Computed values

1. InAlNSb (R3m, no. 160), neutral indium vacancy, 28 atoms per supercell, pure elements as reference: LDA (remark: doubtful: it includes the strain energy of another functional's geometry) energy of formation 1.34 eV
2. Nb6GaGe (Pm-3, no. 200): r²SCAN+rVV10 (remark: doubtful: it includes the strain energy of another functional's geometry) formation energy -0.30 eV atom⁻¹
3. TiAlAs (Fdd2), (010) surface, 4.4 Å film: r²SCAN+rVV10 (remark: doubtful: it includes the strain energy of another functional's geometry) surface energy per unit area 1.64 J m-2
4. Cd2Zn3S3Se2(11-20) surface (R3m, no. 160), 5.9 Å thick film: LDA valence band maximum below the vacuum level 6.13 eV
5. lithium zinc thiophosphate(100) surface (I-4, no. 82), 8.6 Å thick film: HSE06@PBE computed Eg (direct) 3.954 eV
6. TaVP2 (Imm2): PET-OMat-S (machine-learned potential) (remark: without LO-TO splitting) highest-frequency Γ mode without LO–TO splitting 383 cm-1
7. ZnBi(001) surface (Pbca, no. 61), 4.1 Å thick film: PET-OMAD-S (machine-learned potential) surface energy per unit area 0.29 J m-2
8. InGa2P2As, (100)-cut slab, approximately 8 Å thick, indexed in the ordered unit cell, with Sb on the outermost As sites: SCAN electron affinity (EA) 3.83 eV
9. Sn2Si5Ge (P3m1, no. 156): GFN1-xTB (tight binding) G_VRH 27.74 GPa, E_Hill 73.14 GPa, C11 99.77 GPa, C12 49.20 GPa, C13 42.42 GPa, C33 140.3 GPa
10. Al2TeSe (R3m, no. 160): PBE+D3(BJ) lattice parameter along the a axis 3.899 angstrom, lattice parameter c 24.89 angstrom, calculated density 3.961 g/cc, ⟨dNN⟩ 2.549 angstrom, average nearest-neighbor distance around Al (CN = 4) 2.565 angstrom
11. Hf2N2S (P6_3/mmc, no. 194): PET-OMAD-S (machine-learned potential) formation energy -1.90 eV atom⁻¹
12. SbAsP2 (P1): PBE+D3(BJ) lattice parameter along the a axis 3.732 angstrom, cell parameter along the b axis 4.186 angstrom, lattice parameter c 5.766 angstrom, calculated density 5.034 g/cc, ⟨dNN⟩ 2.425 angstrom, average interlayer spacing 5.460 angstrom
13. indium sesquioxide(100) surface (C2/m, no. 12), 6.4 Å thick film: r²SCAN+D3(BJ) electron affinity (EA) 5.26 eV [measured: In2O3 (Ia-3): electron affinity 4.5 eV]
14. dhcp aluminium(0001) surface (P6_3/mmc, no. 194), 16.5 Å thick film: LDA density of states N(E) averaged over approximately EF ± 0.2 eV 0.410 states/eV per atom
15. stannic sulfide, neutral sulfur-on-tin antisite defect in a sheet, 36-atom host supercell: PBEsol electron affinity (EA) 5.26 eV
16. Pd2Zn(010) surface (Pnma, no. 62), 6.3 Å thick film: PBE electron work function 4.72 eV
17. HfSSe, neutral selenium vacancy in a sheet, 36-atom host supercell: HSE06 (remark: doubtful: the k-mesh, or the interpolation on it, may be too coarse) electron affinity (EA) 4.66 eV
18. SnGeSi4N8 (Pm, no. 6), neutral germanium-on-silicon antisite defect (site 3 of 4), 28 atoms per supercell, pure elements as reference: PBE (remark: doubtful: it includes the strain energy of another functional's geometry) energy of formation 2.28 eV
19. ZrSn2SiO8 (Cm, no. 8): rigid-ion Morse (force field) (remark: doubtful: the cell and its end members may not have kept one structure) ZrSi3O8–ZrSn3O8 mixing energy (Fmm2 endmembers as reference) 9.703 meV per atom
20. WMo2(110) surface (I4/mmm, no. 139), 4.4 Å thick film: r2SCAN ⟨dNN⟩ 2.563 angstrom, slab thickness between the outermost nuclei 2.049 angstrom, closest atom–atom distance 2.563 angstrom
21. In2GaTe3 (P-3m1, no. 164), neutral hydrogen interstitial, 24-atom host supercell: r2SCAN largest displacement magnitude among host-lattice atoms 0.755 angstrom
22. alpha-GeSe (Pnma), sheet, 2 layers: HSE06@PBE valence band maximum below the vacuum level 4.81 eV [measured: GeSe (orthorhombic layered, Pnma): ionisation energy 5.48 eV (XPS)]
23. tin monocarbide (P6_3mc, no. 186), neutral tin interstitial, 36-atom host supercell: HSE06@PBE computed largest energy gap near the Fermi level 0.986 eV, computed HOMO-LUMO gap 0.986 eV
24. indium(II) selenide, 2D slab: r²SCAN+D4 orientationally averaged effective hole mass (harmonic average) 4.197 mₑ